DFT results

formula & symmetry & system & method & remark & result & measured \\
\hline
Mg2Zn2Se3Te & Cm & - & DFT-LDA & - & m$_e$* 0.11 m_e & - \\
Sr4TeSe3 & P4/mmm & - & SevenNet-l3i5 (machine-learned potential) & - & volume 33.0 A^3/atom & - \\
beta-Sn & I41/amd & +2% biaxial strain in the (110) plane & GFN1-xTB (tight binding) & without LO-TO splitting & highest-frequency Γ mode without LO–TO splitting 204 cm⁻¹ & unstrained Sn (beta-Sn, body-centred tetragonal, I41/amd): highest zone-centre phonon 125.1 cm⁻¹ (300 K, Raman scattering) \\
trigonal Na$_6$OTe$_2$ & P$\bar{3}$m1 & - & evGW0@r2SCAN & - & calculated minimum direct energy gap 3.019 eV & - \\
monoclinic Nb$_6$W & C2/m & - & r2SCAN meta-GGA & - & frequency of the lowest Γ-point optical mode (negative values denote imaginary frequencies) 89.74 cm⁻¹ & - \\
hexagonal KYO$_2$ & P6$_3$/mmc & - & DFT (PBEsol) & - & volume 15.7 A^3/atom & - \\
trigonal Hf$_2$Ti$_3$VN$_6$ & P$\bar{3}$m1 & - & DFT (PBEsol) & - & density of electronic states g(E) within roughly 0.4 eV on either side of the Fermi level 0.487 states/eV per atom; VRH shear modulus G 177.1 GPa; E$_{VRH}$ 441.6 GPa; elastic modulus C$_{11}$ 503.2 GPa; elastic modulus C$_{12}$ 160.4 GPa; elastic modulus C$_{13}$ 202.2 GPa & - \\
CuAu-type In$_{0.5}$Ga$_{0.5}$P & - & - & MACE-MPA-0 (machine-learned potential) & - & volume 23.8 A^3/atom & - \\
trigonal MgGeN$_2$ (magnesium germanium nitride) & P3m1 & -3% axial strain along [0001] at fixed cross-section & HSE06 hybrid DFT & - & calculated minimum direct energy gap 1.573 eV & MgGeN2 (Pna21): band gap 4.28 eV (film, optical transmittance) \\
Ga6NP4As & P3m1 & - & GFN1-xTB (tight binding) & - & elastic modulus C$_{44}$ 31.13 GPa; polycrystalline Poisson's ratio ν (Hill average) 0.279; hardness (Vickers, empirical estimate) 5.351 GPa; aggregate compressional wave velocity V$_P$ 5.294 km s⁻¹; isotropic aggregate V$_S$ 2.932 km s⁻¹; Θ$_D$ (elastic) 351.4 K & - \\
LiPbIrH6 & F-43m & - & DFT (PBEsol) & without LO-TO splitting & highest-frequency Γ mode without LO–TO splitting 1981 cm⁻¹ & - \\
In4Bi2SbSe & I-42m & - & SevenNet-0 (machine-learned potential) & - & elastic modulus C$_{44}$ 9.78 GPa; highest Γ-point phonon frequency of the simulation cell 145.4 cm⁻¹; E$_{mix}$ (ref. In$_4$Sb$_3$Se and In$_4$Bi$_3$Se, both I$\bar{4}$2m) 4.720 meV atom⁻¹; polycrystalline Poisson's ratio ν (Hill average) 0.384; aggregate compressional wave velocity V$_P$ 2.707 km s⁻¹; isotropic aggregate V$_S$ 1.173 km s⁻¹ & - \\
trigonal NaRbZnS$_2$ & P3m1 & - & TPSS & - & calculated bandgap energy 1.30 eV & - \\
tetragonal ordered TaW$_{0.5}$Mo$_{0.5}$ & P4/mmm & - & DFT (PBEsol) & - & volume 16.4 A^3/atom & - \\
monoclinic WAs$_2$ (tungsten diarsenide) & C2/m & - & HSE06 hybrid DFT & - & frequency of the lowest Γ-point optical mode (negative values denote imaginary frequencies) 123.4 cm⁻¹ & - \\
Nb3Rh & Pm-3n & -1% uniaxial strain along [110] & r2SCAN meta-GGA & - & frequency of the lowest Γ-point optical mode (negative values denote imaginary frequencies) 108.8 cm⁻¹ & - \\